{"compound": "MoCoNi2Si5", "space_group": "I-4m2, No. 119", "method": "r2SCAN+SOC", "density of states N(E) averaged over approximately E_F ± 0.4 eV [states/eV per atom]": 0.402}
{"compound": "Sr2Pd5P2", "space_group": "P4/mmm, No. 123", "system": "La_Sr (16-fold site), site fraction 1/8", "method": "PBEsol", "density of states N(E) averaged over approximately E_F ± 0.4 eV [states/eV per atom]": 0.351}
{"compound": "In2S3", "space_group": "Fddd, No. 70", "system": "(010) surface plane, 10.7 Å thick", "method": "mBEEF", "electron affinity [eV]": 4.99}
{"compound": "Ga2GeS", "space_group": "I-42d, No. 122", "method": "AM05", "calculated band gap E_g [eV]": 0.70}
{"compound": "Ga2S2Te", "system": "I_Te in a sheet, site fraction 1/12", "method": "HSE06", "work function [eV]": 5.41}
{"compound": "CsIF", "space_group": "I4/mmm, No. 139", "system": "(110) surface plane, 12.3 Å thick", "method": "PBEsol", "ionization potential [eV]": 5.11}
{"compound": "SrMnRhGe2", "system": "thin film exposing the (100) face, approx. thickness 8 Å, Ti instead of the outermost Mn", "method": "r2SCAN", "density of states N(E) averaged over approximately E_F ± 0.2 eV [states/eV per atom]": 0.514, "spin polarization around the Fermi energy [%]": 15.62, "highest spin moment of any atom [μ_B]": 3.748}
{"compound": "Sr6Hg4Sn3Ge", "space_group": "C2, No. 5", "method": "r2SCAN", "remark": "doubtful: it includes the strain energy of another functional's geometry", "ΔE_mix vs. Immm Sr3Hg2Sn2 and Immm Sr3Hg2Ge2 [meV atom⁻¹]": 3.033}
{"compound": "Ca3Cu2", "space_group": "P4/mbm", "system": "Zn substituting for Cu, 1 in 12", "method": "HSE06", "density of states N(E) averaged over approximately E_F ± 0.4 eV [states/eV per atom]": 0.570}
{"compound": "MgZn7SSe7", "space_group": "Cm", "system": "neutral Se vacancy (site 5 of 5), 32-atom cell", "method": "HSE06", "calculated largest spacing between adjacent energy levels near the Fermi level [eV]": 2.634, "calculated energy separation between the highest filled and lowest empty states [eV]": 2.634}
{"compound": "YInSe3", "space_group": "R3m", "method": "rev-vdW-DF2", "average electron effective mass [m0]": 0.16}
{"compound": "InGaZnO4", "space_group": "R3m", "method": "HSE06", "calculated largest spacing between adjacent energy levels near the Fermi level [eV]": 3.042, "calculated energy separation between the highest filled and lowest empty states [eV]": 3.042, "experimental value": "InGaZnO4 (R-3m): band gap = 3.27 eV (powder, optical gap)"}
{"compound": "Ta6Nb2CN3", "space_group": "P2/m", "method": "HSE06", "density of states N(E) averaged over approximately E_F ± 0.4 eV [states/eV per atom]": 0.330}
{"compound": "Mg3Pt12Ag", "space_group": "P4/mmm, No. 123", "system": "neutral Vac_Pt (site 1 of 5), 32 atoms per supercell", "method": "r2SCAN", "mean radial shift ⟨Δr⟩ of the defect's first neighbours (negative if inward) [Å]": -0.022, "largest displacement of a host atom [Å]": 0.034}
{"compound": "Mg5SbZn3S9", "space_group": "P1, No. 1", "system": "large pair separation", "method": "LDA", "remark": "doubtful: it includes the strain energy of another functional's geometry", "pair binding energy (negative = bound) [eV]": -0.245}
{"compound": "Al2BP2As", "space_group": "P3m1, No. 156", "system": "Se_P (next to 1 B), site fraction 1/18", "method": "r2SCAN", "calculated largest spacing between adjacent energy levels near the Fermi level [eV]": 1.374, "calculated energy separation between the highest filled and lowest empty states [eV]": 0.000}
{"compound": "Sr2MgRhO6", "space_group": "I4/m, No. 87", "system": "neutral Vac_O (6-fold site), 30 atoms per supercell", "method": "r2SCAN", "remark": "not the ground state", "mean radial shift ⟨Δr⟩ of the defect's first neighbours (negative if inward) [Å]": 0.146, "largest displacement of a host atom [Å]": 0.245}
{"compound": "WIrRh", "space_group": "P21/m, No. 11", "system": "(010) surface plane, 4.3 Å thick", "method": "HSE06", "calculated band gap E_g [eV]": 0.00}
{"compound": "Y2OI2", "space_group": "C2/m, No. 12", "method": "r2SCAN+D3(BJ)", "V/N [Å3/atom]": 29.1}
{"compound": "ordered Cd0.75Hg0.25Se", "space_group": "Pmn21, No. 31", "system": "(110) surface plane, 11.3 Å thick", "method": "HSE06", "mean NN distance [Å]": 2.603, "separation of the film's two opposite outermost atomic planes [Å]": 10.75, "separation of the closest pair of atoms [Å]": 2.540}
{"compound": "HgZn4Se3STe", "space_group": "Pm, No. 6", "method": "Stillinger-Weber (force field)", "arithmetic mean of the Voigt and Reuss shear moduli [GPa]": 26.22, "VRH-averaged elastic modulus E [GPa]": 70.31, "maximum zone-centre vibrational frequency of the computational cell [1/cm]": 419.5, "ΔE_mix vs. R3m HgZn4Se4Te and R3m HgZn4S4Te [meV atom⁻¹]": 5.730, "isotropic Poisson ratio (VRH)": 0.341, "isotropic aggregate V_P [km/s]": 4.287}
{"compound": "Mg2ScPd2", "space_group": "P-3m1, No. 164", "system": "(10-11) surface plane, 12.7 Å thick", "method": "BLYP", "density of states N(E) averaged over approximately E_F ± 0.2 eV [states/eV per atom]": 0.584}
{"compound": "chalcopyrite ZnSnAs2", "space_group": "I-42d, No. 122", "system": "Ge_Zn, site fraction 1/8", "method": "r2SCAN", "lattice parameter a [Å]": 5.929, "c [Å]": 11.73, "average distance from the impurity site to the 4 nearest atoms [Å]": 2.508, "ΔV/V (per-atom volumes) [%]": 1.893}
{"compound": "Ti2TaMo3", "space_group": "P3m1", "system": "(11-20) surface, 9.1 Å film", "method": "HSEsol", "density of states N(E) averaged over approximately E_F ± 0.2 eV [states/eV per atom]": 0.800}